First-principles data

Task: estimate the GGA-PBEsol result for Fe3NiO4 in Pmmm (under biaxial strain of -2% in the (001) plane).
Answer: unit cell dimension a 2.945 Å, b-axis lattice constant 4.145 Å, lattice parameter c 6.137 Å, theoretical density 6.434 g/cm3, average nearest-neighbor distance ⟨dNN⟩ 2.073 Å and shortest O–neighbor distance in the first coordination shell 2.072 Å

Q: What does r²SCAN give for Sr2ZrRuO6 in I4/m (ε_biax = -4.5% in the (001) plane, all other strains zero) (remark: doubtful: the average over energy may be far from the value at the Fermi level itself, and can even change the other way)?
A: The DOS within ~0.2 eV of EF is 0.261 states/eV per atom.

Q: What does LDA give for YScAl2N4 in Pmm2 (-1.5% uniaxial strain along [100])?
A: The theoretical minimum direct band gap is 0.768 eV.

Task: estimate the PET-MAD-S 1.6 (machine-learned potential) result for K6NbVSe8 in R3.
Answer: elastic stiffness c44 8.83 GPa, Poisson's ratio νH in the Hill approximation 0.367, polycrystalline P-wave velocity 2.727 km s⁻¹, shear sound speed (polycrystalline) 1.248 km s⁻¹ and Debye temperature ΘD from the average sound velocity 132.0 K

Task: estimate the GGA-PBEsol result for ZrSi2O6 in C222.
Answer: me* 0.62 m_e

Task: estimate the PET-MAD-S 1.6 (machine-learned potential) result for TaNb3Si3Ge in Pm (remark: doubtful: it relaxed to a cell whose proportions differ from the given one's by over 8%).
Answer: volume per atom 16.3 A^3/atom

Q: What does rev-vdW-DF2 give for AlInCO in R3m (at a pressure of 20 GPa)?
A: The theoretical VBM–CBM gap is 0.00 eV.

Q: What does PBE+U give for K2Mn2Ta4O13 in C2/m?
A: The net spin moment is 0.48 μ_B/atom.

Q: What does MACE-MPA-0 (machine-learned potential) give for NbMnCoAl in F-43m (under biaxial strain of -0.5% in the (001) plane)?
A: The volume per atom is 13.2 A^3/atom.

Task: estimate the GGA-PBE result for SnSi3Ge4 in R3m (under biaxial strain of -1.5% in the (0001) plane).
Answer: DOS within ~0.2 eV of EF 0.083 states/eV per atom, energy difference ΔE with respect to the unstrained lattice 5.353 meV atom⁻¹ and mean in-plane stress σ∥ (positive = tensile) -2.276 GPa

Experiment gives MgGeO3 (ilmenite structure, R-3) a longitudinal speed of sound of 7.97 km/s (polycrystal) and a transverse speed of sound of 4.21 km/s (polycrystal).
Q: What does rigid-ion Morse (force field) give for MgGeO3 in Cm?
A: The shear modulus (VRH average) is 58.61 GPa, the Hill Young's modulus EH is 154.1 GPa, the Poisson's ratio νH in the Hill approximation is 0.314, the polycrystalline P-wave velocity is 6.995 km s⁻¹, the shear sound speed (polycrystalline) is 3.639 km s⁻¹ and the Debye temperature ΘD from the average sound velocity is 547.2 K.

As measured, unstrained ZnTe (zinc blende, F-43m) has a highest zone-centre phonon of 177 cm⁻¹ (single crystal, 300 K, off-resonance Raman).
Q: What does MACE-MPA-0 (machine-learned potential) give for ZnTe (under biaxial strain of +3% in the (001) plane) (remark: without LO-TO splitting)?
A: The top zone-centre optical mode is 159 cm⁻¹.

Task: estimate the GGA-PBEsol result for TiPdAgAl in F-43m (on the lattice of TiPdAgGa).
Answer: DOS within ~0.2 eV of EF 0.534 states/eV per atom and average electron speed at the Fermi level 2.410 10⁵ m/s

Q: What does GGA-PBEsol give for AlInO3 in R3c (on the lattice of ScInO3)?
A: The static relative permittivity is 23.5.

Q: What does GGA-PBEsol give for In3Ga2AlP6 in Cm (+2% uniaxial strain parallel to [100])?
A: The me* is 0.09 m_e.

Q: What does WC give for InSc4N5 in I4/m?
A: The hole effective mass (harmonic mean over directions) is 0.441 m_e.